Computed values

According to PBE, orthorhombic SnSiGe2 (Imm2) has a unit cell dimension a of 4.149 Å, a cell length b of 13.74 Å, a lattice constant c of 7.227 Å, a mass per unit volume of 4.707 g/cm³, a mean NN distance of 2.498 Å and an average nearest-neighbor distance around Ge (CN = 4) of 2.544 Å.

According to LDA, orthorhombic AlSc7N8 (Cmmm) has a unit cell dimension a of 6.209 Å, a cell length b of 17.57 Å and a lattice constant c of 3.110 Å.

At the PBEsol level, trigonal ZnCdTe2 (P3m1) shows a unit cell dimension a of 4.420 Å and a lattice constant c of 21.98 Å.

According to r2SCAN, boron substituting for silicon (B_Si) in α-quartz SiO2 (P3_121) (1 in 9) has a unit cell dimension a of 4.842 Å, a lattice constant c of 5.346 Å, a mean dopant–neighbour distance over the 4 closest atoms of 1.463 Å and a change in average atomic volume of -3.606 %.

According to r2SCAN, zinc substituting for gallium (Zn_Ga) (site 2 of 2) in trigonal Ga2YN3 (P3m1) (1 in 8) has a unit cell dimension a of 3.359 Å, a lattice constant c of 8.343 Å, a mean dopant–neighbour distance over the 4 closest atoms of 2.074 Å and a change in average atomic volume of 0.512 %.

At the r2SCAN level, rhombohedral Sn3MoS8 (R-3m) shows a unit cell dimension a of 7.396 Å and a lattice constant c of 17.67 Å.

According to PBEsol, tetragonal PdPtFe6 (P4/mmm) has a unit cell dimension a of 3.670 Å and a lattice constant c of 7.353 Å.

According to r2SCAN, oxygen substituting for nitrogen (O_N) (next to 3 Al and 1 Ga) in trigonal AlGa5N3P3 (P3m1) (1 in 9) has a unit cell dimension a of 3.542 Å, a lattice constant c of 17.26 Å, a mean dopant–neighbour distance over the 4 closest atoms of 2.209 Å and a change in average atomic volume of 2.221 %.

According to PBE, Ga substituting for Pb (site 2 of 2) in Pb3Se2Te (C2/m) (1 in 15) has a unit cell dimension a of 7.679 Å, a cell length b of 13.58 Å, a lattice constant c of 4.464 Å, a mean dopant–neighbour distance over the 6 closest atoms of 3.105 Å and a change in average atomic volume of -0.771 %.

As measured, AlScO3 (perovskite, Pnma) has a density of 4.28 g/cm³. At the PBEsol level, rhombohedral AlScO3 (R32) shows a unit cell dimension a of 5.069 Å, a lattice constant c of 13.56 Å, a mass per unit volume of 3.959 g/cm³, a mean NN distance of 1.956 Å and an average nearest-neighbor distance around Al (CN = 6) of 1.952 Å.

At the PBE level, monoclinic SnSi2CGe2 (Cm) shows a unit cell dimension a of 12.69 Å, a cell length b of 3.689 Å, a lattice constant c of 5.460 Å, a mass per unit volume of 4.746 g/cm³, a mean NN distance of 2.155 Å and a lattice angle β of the conventional cell of 114.6 degrees.

According to r²SCAN+D3(BJ), GeSSe (P-3m1) has a unit cell dimension a of 3.500 Å and a lattice constant c of 12.04 Å.

At the PBE level, trigonal SnSi5C4Ge2 (P3m1) shows a unit cell dimension a of 3.390 Å and a lattice constant c of 17.52 Å.

At the r²SCAN+D3(BJ) level, In8TeSSe6 (P3m1) shows a unit cell dimension a of 4.042 Å and a lattice constant c of 33.93 Å.

According to PBE, rhombohedral SiGe (R-3m) has a unit cell dimension a of 3.971 Å, a lattice constant c of 19.42 Å, a mass per unit volume of 3.785 g/cm³, a mean NN distance of 2.397 Å and a minimum interatomic distance excluding H atoms of 2.363 Å.

According to PBEsol, Br substituting for S (4-fold site) in Ag5PS4Cl2 (Amm2) (1 in 12) has a unit cell dimension a of 7.436 Å, a cell length b of 11.08 Å, a lattice constant c of 6.078 Å, an average distance from the dopant site to its nearest neighbor of 2.677 Å and a change in average atomic volume of 1.719 %.

Measurements on NiSb2 (Pnnm) find a = 5.17, b = 6.31, c = 3.83 Å (on the paper's own axes) and a density of 7.979 g/cm³ (marcasite, 298 K). At the PBEsol level, marcasite-type NiSb2 shows a unit cell dimension a of 5.144 Å, a cell length b of 6.280 Å, a lattice constant c of 3.833 Å, a mass per unit volume of 8.106 g/cm³, a mean NN distance of 2.516 Å and a shortest interatomic distance d_min of 2.516 Å.

At the PBEsol level, indium substituting for silicon (In_Si) (next to 2 Ge and 2 Si) in orthorhombic Si2GeSn (Pmm2) (1 in 16) shows a unit cell dimension a of 4.078 Å, a cell length b of 4.102 Å, a lattice constant c of 5.820 Å, a mean dopant–neighbour distance over the 4 closest atoms of 2.589 Å and a change in average atomic volume of 1.668 %.

According to PBE+D3(BJ), TiSn2S3Se3 (P3m1) has a unit cell dimension a of 3.665 Å and a lattice constant c of 17.60 Å.

At the PBEsol level, tetragonal MoGeSi (I4mm) shows a unit cell dimension a of 3.245 Å and a lattice constant c of 8.009 Å.

According to PBE+D3(BJ), trigonal GaIn3Se4 (P3m1) has a unit cell dimension a of 3.960 Å and a lattice constant c of 16.70 Å.

According to r2SCAN, titanium substituting for tungsten (Ti_W) in monoclinic Mo2WTa (P2/m) (12.5% Ti) has a unit cell dimension a of 2.779 Å, a cell length b of 4.483 Å, a lattice constant c of 5.294 Å, a mean dopant–neighbour distance over the 8 closest atoms of 2.776 Å and a change in average atomic volume of -0.028 %.

At the PBE level, sulfur substituting for phosphorus (S_P) (site 1 of 4) in rhombohedral Al5P4As (R3m) (1 in 12) shows a unit cell dimension a of 3.924 Å, a lattice constant c of 48.02 Å, a mean dopant–neighbour distance over the 4 closest atoms of 2.457 Å and a change in average atomic volume of -0.273 %.

According to PBEsol, phosphorus substituting for tellurium (P_Te) in monoclinic Te2S (C2) (1 in 16) has a unit cell dimension a of 7.000 Å, a cell length b of 4.195 Å, a lattice constant c of 5.417 Å, an average distance from the dopant site to its nearest neighbor of 2.119 Å and a change in average atomic volume of -2.994 %.